{"compound": "Ge₂Si", "space_group": "P3m1, No. 156", "system": "-1.5% (0001) biaxial strain", "method": "QSGW", "computed band gap [eV]": 0.92}
{"compound": "Zr₄P₂Se₃S", "space_group": "Pm, No. 6", "system": "[100] axis strained by -2.25%, remaining dimensions unchanged", "method": "rVV10", "remark": "without LO-TO splitting", "top zone-centre optical mode [cm⁻¹]": 368}
{"compound": "Zr₂TeS", "space_group": "Pmc2₁, No. 26", "method": "MACE-MPA-0 (machine-learned potential)", "shear modulus (VRH average) [GPa]": 43.74, "Young's modulus (Voigt–Reuss–Hill average) [GPa]": 112.4, "maximum zone-centre vibrational frequency of the computational cell [cm⁻¹]": 281.6, "νH": 0.285, "longitudinal acoustic velocity (polycrystalline average) [km s⁻¹]": 4.763, "transverse elastic wave velocity in the polycrystal [km s⁻¹]": 2.614}
{"compound": "TiSi₄C₅", "space_group": "I4̄m2, No. 119", "method": "mBEEF", "formation energy from the elements [eV per atom]": -0.26}
{"compound": "C54 TiSi2", "space_group": "Fddd", "system": "+1.6% biaxial strain in the (100) plane", "expt.": "unstrained TiSi2 (Fddd): volume = 14.14 Å³/atom (diffraction)", "method": "PET-OMat-S (machine-learned potential)", "average volume per atom [Å3/atom]": 14.5}
{"compound": "Be₂CdZn₂S₅ (beryllium cadmium zinc sulfide)", "space_group": "R3m, No. 160", "system": "+2% (112̄0) biaxial strain", "method": "PBEsol", "lowest zone-center optical phonon frequency (negative if imaginary) [cm⁻¹]": 44.10}
{"compound": "CaMgSe2", "space_group": "C2/m", "method": "MACE-MPA-0 (machine-learned potential)", "shear modulus (VRH average) [GPa]": 14.49, "Young's modulus (Voigt–Reuss–Hill average) [GPa]": 38.92, "maximum zone-centre vibrational frequency of the computational cell [cm⁻¹]": 249.2, "νH": 0.343, "longitudinal acoustic velocity (polycrystalline average) [km s⁻¹]": 4.322, "transverse elastic wave velocity in the polycrystal [km s⁻¹]": 2.115}
{"compound": "KNi₂Se₂ (potassium nickel selenide)", "space_group": "I4/mmm, No. 139", "system": "at 4 GPa", "expt.": "KNi2Se2 (I4/mmm) at ambient pressure: band gap = 0 eV (a metal, no gap)", "method": "HSE06", "remark": "doubtful: it relaxed to a cell whose proportions differ from the given one's by over 8%", "computed band gap [eV]": 0.00}